Simulation summary

PET-MAD-S 1.6 (machine-learned potential) predicts that RhCu₂Al₃ (P3̄m1) (remark: without LO-TO splitting) has a top zone-centre optical mode of 326 cm⁻¹.

r²SCAN+D3(BJ)-ATM gives BiTaSe4 (I41/a) a formation energy of -0.44 eV/atom.

r²SCAN+D3(BJ) predicts that Na3TaS2Se2 (Fmm2) has an orientationally averaged effective hole mass (harmonic average) of 0.763 m_e.

HSE06 gives ZnGa2SiAs4 (I-42m) (-1% biaxial strain in the (100) plane) a calculated Eg of 1.66 eV.

r²SCAN predicts that CdHg₄Te₅ (R3m) (remark: without LO-TO splitting) has a top zone-centre optical mode of 147 cm⁻¹. As measured, Hg0.8Cd0.2Te (alloy, F-43m) has a highest zone-centre phonon of 151.5 cm⁻¹ (film, 300 K, far-infrared reflectivity).

PBEsol predicts that Y₂PdZnO₆ (R3̄) has an electron effective mass m* of 2.58 m_e.

PET-MAD-S 1.6+D3(BJ) (machine-learned potential) predicts that As4S5 (P21/m) (at 4 GPa) (remark: without LO-TO splitting) has a top zone-centre optical mode of 382 cm⁻¹.

rVV10 gives Tl₃Ga₃SeS₂Te₃ (P1) (at 1 GPa) (remark: without LO-TO splitting) a top zone-centre optical mode of 314 cm⁻¹.

PBEsol predicts that YScAl2N4 (P2/m) has a calculated Eg of 0.58 eV.

r²SCAN gives TaPd₂ (Immm) (-0.75% biaxial strain in the (100) plane) a unit-cell parameter a of 2.902 Å, a b lattice parameter of 3.812 Å, a unit-cell edge length c of 8.381 Å, a density of 14.11 g cm⁻³, a mean NN distance of 2.767 Å and a min. Ta–1NN distance of 2.767 Å. Measurements on TaPd2 (Immm) find a = 2.896, b = 3.79, c = 8.397 Å (diffraction, on the paper's own axes).

SCAN+rVV10 gives TiSiC₂ (P4̄m2) (+1.6% uniaxial strain along [100]) an atomic volume of 11.8 Å³/atom.

HSE06 predicts that Na₂BaSnCl₆ (R3) has a lowest optical phonon frequency at Γ (imaginary shown as negative) of 63.18 cm⁻¹.

PBEsol gives BaPt₄Cd (F4̄3m) (+2% biaxial strain in the (001) plane, other dimensions held) (remark: without LO-TO splitting) a top zone-centre optical mode of 185 cm⁻¹.

rev-vdW-DF2 gives PdPt₃Se₄ (C2/m) a D(E) averaged from about 0.2 eV below to about 0.2 eV above EF of 0.505 states/eV per atom.

r²SCAN predicts that Hg₃ZnS₂Se₂ (Cmm2) (remark: without LO-TO splitting) has a top zone-centre optical mode of 273 cm⁻¹.

HSE06 gives Sn₃Ge₂SiN₈ (R3m) an atomic volume of 11.1 Å³/atom.

r²SCAN predicts that ScZrRhCu (F4̄3m) (at 6 GPa) has an atomic volume of 16.5 Å³/atom.

OFR2 predicts that Ni₃Sb (Pm3̄m) has an atomic volume of 12.5 Å³/atom. Experiment gives Ni3Sb (Pmmn) a volume of 13.02 Å³/atom (diffraction).

r²SCAN gives Y₃AgZn₂ (P3̄m1) a calculated Eg of 0.00 eV.

r²SCAN+rVV10 gives hexagonal iron germanide (P6/mmm) a D(E) averaged from about 0.2 eV below to about 0.2 eV above EF of 0.517 states/eV per atom, a near-EF spin polarization of -0.08 % and a maximum atom-resolved spin moment of 2.397 μB. In the lab, it shows an ordered moment of 1.7 μB (hexagonal, for Fe, neutron diffraction).

r²SCAN gives LaNiGa₃ (I4mm) an atomic volume of 18.7 Å³/atom.

DD-RSH-CAM predicts that InScN₂ (I4̄2d) (on the lattice of InGaN2) has a calculated Eg of 3.59 eV.

LDA predicts that Sr2LaTaO6 (C2/m) (remark: doubtful: it includes the strain energy of another functional's geometry) has a formation energy of -3.44 eV/atom.

r²SCAN+rVV10 predicts that rhombohedral boron nitride (+2% biaxial strain in the (0001) plane) has a strain energy of 23.25 meV per atom and a direction-averaged in-plane stress σip (positive for tension) of 20.72 GPa.